Calculated properties

When AuO2Rb in Cmcm, orthorhombic is calculated with evGW0 from r2SCAN, the least direct gap by evGW0 is 4.98 eV. When Al2Ir4Sb3Ta3 in P-43m, cubic is calculated with evGW0 from r2SCAN, the least direct gap by evGW0 is 1.02 eV. We ran evGW0 from r2SCAN on gallium telluride in R3m, rhombohedral and found that its least direct gap by evGW0 is 1.84 eV. Experiment gives GaTe (P63/mmc) a smallest direct gap of 1.45 eV (film, optical transmission). We ran evGW0 from r2SCAN on germanium diselenide in Fdd2, orthorhombic and found that its least direct gap by evGW0 is 3.14 eV. When GeSe2 (P21/c) is measured, the band gap is 2.5 eV (crystalline).